DFT results

Compound, Symmetry, System, Method, Remark, Result, lab value
AgAu₂, "Immm, no. 71", -, DFT (LDA), -, density of states within about 0.2 eV of the Fermi level 0.262 states/eV per atom; mean Fermi velocity 12.12 10⁵ m/s, -
WZrS₃Se, "P3m1, no. 156", "neutral W vacancy (V_W), 24 atoms per supercell, pure elements as reference", PBE+D3(BJ), -, defect formation energy 4.96 eV, -
Li₂ScAg₂, "C2/m, no. 12", "(110)-oriented surface, 10.4 Å thin film", DFT-PBEsol, -, work function 2.78 eV, -
2H-tantalum disulphide, "P6₃/mmc, no. 194", "2D sheet, 3L", DFT-r2SCAN, -, work function 6.08 eV, TaS2 (P63/mmc): work function 5.6 eV
rock-salt ScS, Fm-3m, -, DFT-PBEsol, -, energy of formation -2.00 eV per atom, "formation enthalpy -413 kJ/mol (powder, 298 K, mass-loss Knudsen effusion)"
HfZr2CN2, Imm2, -, DFT-PBE, -, volume 12.3 Å³ per atom, -
monoclinic HfO2, P21/c, "(010) surface, 10.4 Å film", DFT-r2SCAN, -, electron affinity 1.55 eV, HfO2 (phase not stated): electron affinity 2.7 eV
O1-cobalt(IV) oxide, -, "2D sheet, 4L", DFT (LDA), -, density of states within about 0.2 eV of the Fermi level 0.856 states/eV per atom; spin polarisation near the Fermi level -49.20 %; largest spin moment on one atom 0.624 μB, -
Ta₂V, "I4/mmm, no. 139", "(110)-oriented surface, 9.0 Å thin film", DFT-PBEsol, -, density of states within about 0.2 eV of the Fermi level 1.416 states/eV per atom, -
In₄AsP₂N, "P4̄2m, no. 111", -, DFT-PBE, -, theoretical band gap 0.00 eV, -
θ-Al₂Cu, -, "(100)-oriented surface, 12.2 Å thin film", DFT-r2SCAN, -, density of states within about 0.2 eV of the Fermi level 0.376 states/eV per atom, -
In5N4As, Imm2, "(100) surface, 7.3 Å film", SevenNet-l3i5 (machine-learned potential), -, surface energy 0.78 J/m², -
MoAu₅, "P3̄m1, no. 164", -, EAM (force field), doubtful: the cell and its end members may not have kept one structure, energy of mixing from Mo and Au in the Im-3m structure 97.69 meV/atom, -
Sn2GeSi, P-4m2, "neutral Si vacancy, 32-atom cell, from the pure elements", DFT (LDA), doubtful: it includes the strain energy of another functional's geometry, defect formation energy 1.17 eV, -
TaNb2CN2, Immm, -, PET-OMat-S (machine-learned potential), -, volume 11.2 Å³ per atom, -
zinc-blende boron monophosphide, -, "(110)-oriented surface, 6.4 Å thin film", r2SCAN+rVV10, -, ionization potential 5.99 eV, -
pyrite-type iridium ditelluride, -, -, DFT-PBE, -, volume 23.3 Å³ per atom, "IrTe2 (C2): volume 23.77 Å³/atom (100 K, diffraction)"
RuCo₅Ni, "Cm, no. 8", "(010)-oriented surface, 5.1 Å thin film", DFT-PBE, -, net moment 1.39 μB per atom, -
CdZnSeTe, P3m1, "(11-20) surface, 4.3 Å film", DFT-PBE, doubtful: it includes the strain energy of another functional's geometry, surface energy 0.17 J/m², -
MgHgSeTe, "R3m, no. 160", -, WC, doubtful: it includes the strain energy of another functional's geometry, energy of formation -0.62 eV per atom, -
Al₄As₃P, "P4̄3m, no. 215", "neutral P vacancy (V_P), 32 atoms per supercell, pure elements as reference", MACE-MPA-0 (machine-learned potential), -, defect formation energy 3.62 eV, -
scheelite-type barium tungsten oxide, "I4₁/a, no. 88", -, DFT-PBE, doubtful: it includes the strain energy of another functional's geometry, energy of formation -2.73 eV per atom, formation enthalpy -402 kcal/mol (298 K)
BaCaHf₂O₆, "I4̄2m, no. 121", -, MACE-MPA-0 (machine-learned potential), -, energy of formation -3.50 eV per atom, -
HfSnS₄, "P3̄m1, no. 164", "neutral S vacancy (V_S) (next to 3 Sn), 24 atoms per supercell, pure elements as reference", PBE+D3(BJ), -, defect formation energy 1.86 eV, -
B6P5N, P31m, -, DFT-r2SCAN, doubtful: it includes the strain energy of another functional's geometry, energy of mixing from BN and BP in the P63mc structure 188.7 meV/atom, -
CoAl₄, "R3̄m, no. 166", "(101̄1)-oriented surface, 9.8 Å thin film", DFT-PBE, -, mean distance to the nearest neighbour 2.523 Å; distance between the film's outermost nuclei 8.734 Å; shortest distance between two atoms 2.368 Å, -
Hf3ZrC4, R-3m, "Ta substituting for Hf (site 2 of 2), 1 in 12", DFT-PBE, -, substitution energy 0.34 eV, -
Cd₃SSe₂, "P3̄m1, no. 164", "Cd-site In (In_Cd) (next to 6 Se), 1-in-12 replacement", PET-OMAD-S (machine-learned potential), -, substitution energy -0.17 eV, -
HfVSi₄, "Amm2, no. 38", "(010)-oriented surface, 5.4 Å thin film", WC, -, density of states within about 0.2 eV of the Fermi level 0.740 states/eV per atom, -
Heusler LiPd2Ge, Fm-3m, "neutral Ge vacancy, 32-atom cell", DFT (LDA), "doubtful: the average over energy may be far from the value at the Fermi level itself, and can even change the other way", density of states within about 0.4 eV of the Fermi level 0.466 states/eV per atom, -
K₂PtS₂, "Immm, no. 71", "(010)-oriented surface, 13.7 Å thin film", DFT-PBE, -, electron affinity 3.35 eV, -
W₃TeS₅, -, 2D sheet, DFT-PBEsol, doubtful, ionization potential 5.79 eV, -